Simulation summary

Task: estimate the r2SCAN meta-GGA result for Nb4Ta3ZrN8 in P3m1, trigonal (under biaxial strain of -0.5% in the (0001) plane).
Answer: average DOS within approximately ±0.4 eV of the Fermi level 0.215 states/eV per atom, strain energy per atom 1.374 meV per atom and ⟨σ∥⟩ (tension positive) -3.829 GPa

Task: estimate the BLYP result for Ru3MoTi2Si3 in Amm2, orthorhombic.
Answer: heat of formation -0.53 eV atom⁻¹

When PbSnO3 (Fd-3m) is measured, the band gap is 2.8 eV (powder, UV-vis diffuse reflectance).
Task: estimate the GW (G0W0@PBE) result for cubic perovskite PbSnO3 in Pm-3m.
Answer: calculated bandgap energy 2.85 eV

Task: estimate the PET-OMat-S (machine-learned potential) result for RuTiSr2O6 in P4/mmm, tetragonal (under biaxial strain of +1.2% in the (100) plane).
Answer: mean atomic volume 12.5 Å^3/atom

Q: What does optB88-vdW give for VTiBa2S6 in P-3m1, trigonal (under biaxial strain of +0.75% in the (0001) plane) (remark: doubtful)?
A: The average DOS within approximately ±0.2 eV of the Fermi level is 0.290 states/eV per atom.

Task: estimate the PET-OMAD-S (machine-learned potential) result for YAgCs2F6 in P4/mmm, tetragonal (P4/mmm ordering, 67% unlike pairs).
Answer: mean atomic volume 19.7 Å^3/atom

Q: What does r2SCAN meta-GGA give for an isolated sheet of ordered AlSe0.5S0.5 (in the Ga2SeS lattice)?
A: The VBM depth below vacuum is 6.17 eV.

Q: What does DFT (PBE) give for Cu2HgCa3O6 in P2/m, monoclinic?
A: The ⟨d⟩ from the Hg site to its 4 NNs is 2.167 Å.

Q: What does DFT-LDA give for an isolated sheet of BO2N (uniaxially strained in-plane by -1%, normal to a shortest lattice vector)?
A: The strain energy per atom is 0.877 meV per atom and the 2D uniaxial stress σ (positive in tension) is -1.554 N/m.

When ScN (Fm-3m) is measured, the smallest direct gap is 2.1 eV (rock-salt).
Task: estimate the SCAN result for rock-salt ScN in Fm-3m.
Answer: calculated minimum vertical band gap 1.300 eV

Q: What does DFT (PBE) give for Sc4InAlN6 in C2/m (-1% uniaxial strain along [001])?
A: The calculated bandgap energy is 0.94 eV.

Q: What does PET-MAD-S 1.6+D3(BJ) (machine-learned potential) give for SnTiBa2O6 in P4mm, tetragonal (uniaxial strain ε = -1.5% along [110])?
A: The mean atomic volume is 13.3 Å^3/atom.

Q: What does r2SCAN meta-GGA give for Ti2AlCuO6 in R3, rhombohedral (under biaxial strain of -0.75% in the (0001) plane) (remark: doubtful: two programs disagree under PBEsol)?
A: The hole effective mass mh* harmonically averaged over directions is 4.349 m₀.

Q: What does DFT (PBE) give for ordered Na0.25Li1.75O in Cm, monoclinic?
A: The calculated bandgap energy is 4.40 eV.

Task: estimate the SevenNet-0 (machine-learned potential) result for Au3Ag2In2Sn2 in Imm2.
Answer: heat of formation -0.14 eV atom⁻¹

Experimentally, HfZn2 (Fd-3m) has a Debye temperature of 289 K (calorimetric, low-temperature thermal measurement).
Q: What does r2SCAN meta-GGA give for C15 HfZn2 in Fd-3m?
A: The longitudinal wave velocity of the polycrystalline aggregate is 4.475 km s⁻¹, the transverse elastic wave velocity in the polycrystal is 2.536 km s⁻¹ and the Debye temperature derived from elastic moduli is 332.2 K.

Task: estimate the PBE0 result for GaInSc2N4 in P21/m, monoclinic (under biaxial strain of -1.6% in the (001) plane).
Answer: calculated bandgap energy 3.24 eV

Q: What does MACE-MPA-0 (machine-learned potential) give for WMo7 in P2/m (+1.6% biaxial strain in the (100) plane, other dimensions held)?
A: The strain energy per atom is 16.27 meV per atom and the ⟨σ∥⟩ (tension positive) is 9.857 GPa.

Task: estimate the MACE-MPA-0 (machine-learned potential) result for Co2Te3 in R-3, rhombohedral.
Answer: VRH shear modulus G 36.62 GPa, isotropic Young's modulus in the Voigt–Reuss–Hill (VRH) scheme 93.81 GPa, elastic tensor component C11 137.5 GPa, elastic tensor component C12 57.83 GPa, elastic tensor component C13 43.26 GPa and elastic tensor component C33 94.41 GPa

Experiment gives unstrained Cu2O (cubic, Pn-3m) a density of 6 g/cm³.
Q: What does DFT (PBEsol) give for Cu2O in Pn-3m (+3% uniaxial strain along [110])?
A: The density is 6.202 g/cm^3, the avg. NN distance rNN is 1.840 Å, the minimum first-shell distance around Cu is 1.839 Å, the longest Cu bond length in the first coordination shell is 1.842 Å and the mean lateral strain ε_lat is -1.507 %.

Task: estimate the PET-OMat-S (machine-learned potential) result for GaIn4AsSb4 in R-3m, rhombohedral.
Answer: elastic tensor component C44 25.86 GPa, Poisson's ratio (Hill) 0.365, longitudinal wave velocity of the polycrystalline aggregate 3.162 km s⁻¹, transverse elastic wave velocity in the polycrystal 1.456 km s⁻¹ and Debye temperature derived from elastic moduli 163.0 K

Task: estimate the PBE+D3(BJ) result for MgCl2 in Pmma, orthorhombic (remark: without LO-TO splitting).
Answer: highest optical phonon frequency at Γ 451 cm-1

Task: estimate the PBE+D3(BJ) result for Hf3ZrS4Se4 in P3m1 (+2.4% biaxial strain in the (0001) plane).
Answer: electron effective mass 0.64 m₀

Task: estimate the DFT (PBE) result for ordered Ge0.5Sn0.5O2 in Cmmm, orthorhombic.
Answer: density 6.334 g/cm^3, avg. NN distance rNN 1.952 Å, length of lattice vector a 6.527 Å, length of lattice vector b 6.645 Å, lattice constant c 3.087 Å and ⟨d⟩ from the Sn site to its 6 NNs 2.071 Å